Calculated properties

With HSE06+D3(BJ), we obtain for t-Se (-1% biaxial strain in the (0001) plane) a calculated energy band gap of 1.5 eV. Experimentally, unstrained Se (hexagonal, P3121) has a band gap of 1.75 eV (approximate value, optical).

Calculations on cubic ZnTe (+1.5% shear strain between [110] and [001]) with DFT-r2SCAN (remark: without LO-TO splitting) yield a highest-frequency Γ mode without LO–TO splitting of 178 cm^-1. Experimentally, unstrained ZnTe (zinc blende, F-43m) has a highest zone-centre phonon of 177 cm⁻¹ (single crystal, 300 K, off-resonance Raman).